| compound | space group | case | theory | remark | result | lab value |
|---|---|---|---|---|---|---|
| Ba2GeO4 (barium orthogermanate) | I4/mmm, No. 139 | - | PBEsol | - | enthalpy of formation -2.4 eV per atom | - |
| BaNi3Si | P4/nmm, No. 129 | - | r²SCAN+rVV10 | - | atomic volume 17 A^3/atom | - |
| ScAu6Zn | P4/mmm, No. 123 | constrained to the TiAu6Zn lattice | LDA | - | calculated VBM–CBM gap 0.0 eV | - |
| Hf2ZnAl | Pmmm, No. 47 | - | HSE12 | - | wavenumber of the lowest-lying optical phonon at the Brillouin zone centre (negative if imaginary) 87.73 cm-1 | - |
| CBr4 (carbon tetrabromide) | C2/c, No. 15 | - | r²SCAN+D3(BJ) | - | ρ 3.697 g/cm^3; ⟨dNN⟩ 1.945 Å; length of lattice vector a 10.80 Å; b-axis lattice constant 5.705 Å; unit cell dimension c 10.94 Å; β (conventional cell) 117.9 degrees | - |
| Sc3CrHf3N8 | R-3m, No. 166 | - | HSE06 | - | calculated VBM–CBM gap 0.0 eV | - |
| CuAg2NbS3Te | Cc, No. 9 | - | HSE06 | - | enthalpy of formation -0.6 eV per atom | - |
| C12H18Cd2Cl4N6Te2 | P-1, No. 2 | - | B3PW91 | - | calculated VBM–CBM gap 3.2 eV | - |
| V2Sn2S5Se3 | Pm | - | rev-vdW-DF2 | - | density of electronic states g(E) within roughly 0.4 eV on either side of the Fermi level 0.542 states/eV per atom; spin polarisation near the Fermi level 38.90 %; largest on-site spin moment 0.833 μB | - |
| TiAlN2 | Pmma | - | PBEsol | - | atomic volume 10 A^3/atom | - |
| GeSSe | Ima2 | - | optB88-vdW | - | enthalpy of formation -0.3 eV per atom | - |
| SrCoNiP2 | C2 | - | MACE-MPA-0 (machine-learned potential) | - | isotropic shear modulus μ (Hill approximation) 32.55 GPa; polycrystalline Young's modulus (Hill) 84.99 GPa; highest Γ-point phonon frequency of the simulation cell 325.3 cm-1; total-energy difference E − E(ordered I-4m2) -7.081 meV atom⁻¹; ν_VRH 0.306; longitudinal acoustic velocity (polycrystalline average) 4.721 km s⁻¹ | - |
| PtPdSi2 | P2_1/m, No. 11 | +1.2% (010) biaxial strain | r2SCAN | - | length of lattice vector a 5.646 Å; b-axis lattice constant 3.510 Å; unit cell dimension c 6.097 Å; ρ 9.833 g/cm^3; ⟨dNN⟩ 2.438 Å; smallest first-neighbour distance of palladium 2.435 Å | - |
| Ga2In2B2AsSb5 | Pmm2 | at 4.5 GPa | SCAN | - | density of electronic states g(E) within roughly 0.4 eV on either side of the Fermi level 0.050 states/eV per atom | - |
| LiHfRhGe | F-43m | - | r2SCAN | - | atomic volume 15 A^3/atom | - |
| FeRhPt4 | Amm2 | - | r2SCAN | - | enthalpy of formation -0.1 eV per atom | - |
| PbB2ZrO6 | R-3, No. 148 | P = 12 GPa | DD-r²SCANH | - | calculated min. direct gap 6.167 eV | - |
| In3Co3V2O14 | Cm, No. 8 | - | PBE+U | - | largest on-site spin moment 2.990 μB | - |
| Cu2ZnGeS2Se2 | C2, No. 5 | - | HSE12 | - | calculated min. direct gap 1.692 eV | Cu2ZnGeS2Se2 (alloy, I-4): band gap = 1.69 eV (film, external quantum efficiency edge) |
| Hf2Nb7C6 | P1, No. 1 | - | PBEsol | - | density of electronic states g(E) within roughly 0.4 eV on either side of the Fermi level 0.342 states/eV per atom | - |
| Co2Ir3Al4 | Pmmm, No. 47 | FM configuration | PBEsol | - | largest on-site spin moment 1.680 μB; density of electronic states g(E) within roughly 0.4 eV on either side of the Fermi level 0.721 states/eV per atom; spin polarisation near the Fermi level -55.83 % | - |
| ordered Ba0.5Ca0.5HfO3 | P4/mmm, No. 123 | - | HSE06 | - | calculated VBM–CBM gap 5.2 eV | - |
| B2Al5P7 | R3m | at 6 GPa | PBEsol | - | mh* (harmonic average over directions) 0.372 m₀ | - |
| ordered Mg0.25Cd0.25Zn0.5S | I-42m, No. 121 | - | HSE06 | - | me* 0.21 m₀ | - |
| L10 NiPt | P4/mmm | +2.4% biaxial strain in the (100) plane | r²SCAN+SOC | - | magnetic moment 0.6 μB/atom | unstrained Ni0.5Pt0.5 (alloy, Fm-3m): saturation moment per atom = 0.22 μB (average moment per atom) |
| Ba2PtFeZn6 | Fm-3m | at 2 GPa | MGGAC | - | density of electronic states g(E) within roughly 0.2 eV on either side of the Fermi level 0.472 states/eV per atom | - |
| InGaO3 | Cmc2_1, No. 36 | -1% (010) biaxial strain | LAK | - | me* 0.27 m₀ | - |
| Li3AuI4 | Amm2, No. 38 | - | r²SCAN+SOC | doubtful: it includes the strain energy of another functional's geometry | enthalpy of formation -1.1 eV per atom | - |
| TiCu5 | F-43m | +1.5% uniaxial strain along [110] | HSE06 | - | calculated VBM–CBM gap 0.0 eV | - |
| InAl5As4P2 | P3m1, No. 156 | P = 4 GPa | GFN1-xTB (tight binding) | - | atomic volume 21 A^3/atom | - |
| Pt2Cu7 | P-31m | - | SevenNet-l3i5 (machine-learned potential) | - | compression modulus 191 GPa | - |
| AuPd4 | R-3m, No. 166 | - | EAM (force field) | - | isotropic shear modulus μ (Hill approximation) 42.45 GPa; polycrystalline Young's modulus (Hill) 118.3 GPa; relative energy vs. the I4/mmm polymorph 6.63 meV atom⁻¹; ν_VRH 0.393; longitudinal acoustic velocity (polycrystalline average) 4.211 km s⁻¹; aggregate shear-wave velocity VS 1.765 km s⁻¹ | - |